Calculated properties

BaVN₃ (barium vanadium nitride) (Cmcm, No. 63), at p = 8 GPa by BLYP -> V/N 15.5 Å3/atom
intermetallic Pd₄AuSn (C2/m, No. 12), -1.5% uniaxial strain parallel to [001] by SOGGA -> V/N 15.4 Å3/atom
AuIn₃Sb₂Te₂ (P-4m2, No. 115) by DFT-PBEsol -> V/N 33.7 Å3/atom
In2GaTe2Se (P-3m1), -1.5% biaxial strain in the (11-20) plane by hybrid DFT (HSE06) -> V/N 26.6 Å3/atom
BaMgAsH (P3m1, No. 156) by optB88-vdW -> V/N 22.8 Å3/atom
Pb2HfZrO6 (R3) by DFT (r2SCAN) -> V/N 17.4 Å3/atom
CdSiBi₂ (I-42d, No. 122) by PET-OMat-S (machine-learned potential) -> V/N 35.2 Å3/atom
RhPdAs (rhodium palladium arsenide) (F-43m, No. 216) by PET-OMat-S (machine-learned potential) -> V/N 16.4 Å3/atom
Ta₆O (tantalum oxide) (C2/m, No. 12) by hybrid DFT (HSE06) -> V/N 16.2 Å3/atom
1T-TaSe2 (P-3m1) by rVV10 -> V/N 22.8 Å3/atom; vs expt.: TaSe2 (P63/mmc): volume = 21.75 Å³/atom (diffraction)
Cr3Si-type Nb₃Rh by PET-OMAD-S (machine-learned potential) -> V/N 16.7 Å3/atom; vs expt.: volume = 16.73 Å³/atom (diffraction)
intermetallic RuNiCuAl₃ (Amm2, No. 38) by HSEsol -> V/N 12.8 Å3/atom